First-principles data

At the MACE-MPA-0 (machine-learned potential) level, SmPt2Zn2 (space group P4/mmm) shows an average volume per atom of 19 Å³/atom.

At the DFT (r2SCAN) level, Mn2CrGaO6 (space group R3) shows an average volume per atom of 10 Å³/atom.

According to MACE-MPA-0 (machine-learned potential), Cl2 Ni1 O1 Pt1 (space group No. 15) (remark: doubtful: it relaxed to a cell whose proportions differ from the given one's by over 8%) has an average volume per atom of 21 Å³/atom.

In experiments on unstrained C2H7N3O2 (P-1), the volume is 7.98 Å³/atom (293 K, diffraction). According to HSE06+D3, C2H7N3O2 (space group No. 2) (+2.4% biaxial strain in the (010) plane) has an average volume per atom of 8 Å³/atom.